DFT results

| Compound | Space group | Case | measured | Method | V/N [Å^3/atom] |
|---|---|---|---|---|---|
| GaCo2Ta | P4/mmm | - | GaCo2Ta (Fm-3m): volume = 12.99 Å³/atom (diffraction) | r2SCAN | 13.2 |
| CH7N7O4 | Pc | -2% biaxial strain in the (001) plane | unstrained CH7N7O4 (Pc): volume = 9.59 Å³/atom (293 K, diffraction) | PET-OMAD-S+D3(BJ) (machine-learned potential) | 8.8 |